crystal, symmetry, case, experiment, method, remark, result
TiNbAl4, P2, -, -, PET-MAD-S 1.6 (machine-learned potential), -, formation enthalpy -0.20 eV per atom
CdSn5O6, Cm, -, -, LDA, -, S-wave velocity of the polycrystalline material 1.871 km/s; elastic Debye temperature θ_D 244.1 K
cubic CsCdCl3, -, +3% biaxial strain in the (001) plane, unstrained CsCdCl3 (P63/mmc): optical gap = 4.75 eV (optical absorption), PBE, -, theoretical VBM–CBM gap 1.59 eV
Mn2AsCl, P3m1, -, -, r²SCAN+rVV10, not the ground state; doubtful: it includes the strain energy of another functional's geometry, formation enthalpy -0.46 eV per atom
Ge3Si3N8, P-6, "+2% biaxial strain in the (0001) plane, other dimensions held", -, PBEsol, -, avg. in-plane stress (+ = tension) 9.579 GPa
SnGeSSe3, P3m1, -2.4% biaxial strain in the (0001) plane, -, PET-OMat-S+D3(BJ) (machine-learned potential), -, mean atomic volume 22.9 Å3/atom
alpha-NaS, -, "+2% biaxial strain in the (0001) plane, other dimensions held", -, HSE06@PBE, -, theoretical min. direct gap 2.794 eV
CsVI3, P6_3/mmc, spins alternating (10-10) planes, "CsVI3 (CsNiCl3 type, P63/mmc): ordered moment = 1.64 μB (for V, neutron diffraction)", PBEsol, -, largest on-site spin moment 2.564 μB; relative energy vs. FM start -0.35 meV per V atom